r²SCAN run on Sn3CoRe2 (#65), at the lattice parameters of Mn2CoSn3 finished: net moment = 0.35 μB per atom
r²SCAN run on GaCuMn (#194), +0.8% isotropic strain within the (11-20) plane finished: net moment = 1.21 μB per atom
HSE06 run on GaMn2AgSe4 (#121), at the lattice parameters of AgCd2GaSe4 finished: net moment = 1.25 μB per atom
TPSS run on Mn2CaP2 (#164) finished: net moment = 0.84 μB per atom
PBEsol run on CsLiMnTe2 (I-4m2) (remark: not the ground state) finished: net moment = 1.00 μB per atom
r²SCAN run on RuLaSrBaO6 (#146), uniaxially strained by -1.5% along [11-20] (remark: not the ground state) finished: net moment = 0.30 μB per atom
PBEsol run on Au3Cr (#221) finished: net moment = 1.12 μB per atom
EV93 run on YZn3Co2 (Cmmm) finished: net moment = 0.34 μB per atom
LDA run on MnCaBrCl5 (#1) finished: net moment = 0.38 μB per atom
HSE06 run on L12 FeNi3 (#221), (001) plane strained biaxially by +2.4%, remaining dimensions unchanged finished: net moment = 1.53 μB per atom [experimental value: unstrained FeNi3 (Cu3Au type, Pm-3m): saturation moment per atom = 1.2 μB (ordered, approximate)]
PBEsol run on Sc2CoIn (P4/mmm) finished: net moment = 0.16 μB per atom
DD-r2SCANH run on InGeCrF6 (P3) finished: net moment = 0.33 μB per atom
revTPSS run on TiV2MoO6 (R3) (remark: doubtful) finished: net moment = 0.20 μB per atom
TASK run on MoCs2OCl5 (#107) finished: net moment = 0.11 μB per atom
TPSS run on Cu3Au-type Ni3Mn, under uniaxial strain of +2% in the [110] direction, other dimensions fixed finished: net moment = 1.29 μB per atom [experimental value: unstrained Ni0.75Mn0.25 (Pm-3m): saturation moment per atom = 1.02 μB (atomically ordered)]
HSE06 run on rhombohedral FeLaO3 (#167), under uniaxial strain of -3% in the [0001] direction, other dimensions fixed finished: net moment = 1.00 μB per atom [experimental value: unstrained FeLaO3 (orthorhombic perovskite, Pnma): saturation moment per atom = 0.0088 μB (single crystal, in a saturating field, weak ferromagnetic moment of canted antiferromagnet, bulk)]
LDA run on VFeCoIn (F-43m) (remark: not the ground state) finished: net moment = 0.24 μB per atom
TPSS run on K2HfRuO6 (Fm-3m) finished: net moment = 0.12 μB per atom
LDA run on WCoN2 (#186) (remark: not the ground state) finished: net moment = 0.21 μB per atom
HSEsol run on Ti2PdAg (Fm-3m) finished: net moment = 0.75 μB per atom
rev-vdW-DF2 run on TiNiCo4 (F-43m), on the lattice of TiIrCo4 (remark: doubtful) finished: net moment = 0.91 μB per atom
mBEEF run on GaNi9Ge2 (#164) finished: net moment = 0.14 μB per atom
vdW-DF-C09 run on Ge2RuNbO6 (R3) finished: net moment = 0.00 μB per atom
PBEsol run on Ni2PtCo5 (#139) finished: net moment = 1.26 μB per atom
r²SCAN run on Ir3Cr (#221), -0.75% isotropic strain within the (110) plane finished: net moment = 0.34 μB per atom
r²SCAN run on Ni2Ag4Ti2B (#139), at the lattice parameters of Ti2Rh4Ni2B finished: net moment = 0.43 μB per atom
LDA+SOC run on AuRh3 (#221) finished: net moment = 0.00 μB per atom
MS-B86bl run on YTiInAl (P4mm) (remark: not the ground state) finished: net moment = 0.26 μB per atom
r²SCAN run on Au2Mn (#71) finished: net moment = 1.40 μB per atom [experimental value: Au2Mn (tetragonal, I4/mmm): saturation moment per atom = 1.13 μB (in a saturating field, field-induced ferromagnetic state, fields up to 300 kOe, pulsed-field magnetization)]
HSE06+D3(BJ) run on VWS4 (Amm2), on the lattice of NbWS4 (remark: doubtful) finished: net moment = 0.17 μB per atom
vdW-DF-cx run on hexagonal MnCoGe (P63/mmc) finished: net moment = 0.93 μB per atom [experimental value: saturation moment per atom = 0.9267 μB (hexagonal Ni2In-type, literature measurement)]
optB86b-vdW run on MoSnO4 (#109) (remark: not the ground state) finished: net moment = 0.32 μB per atom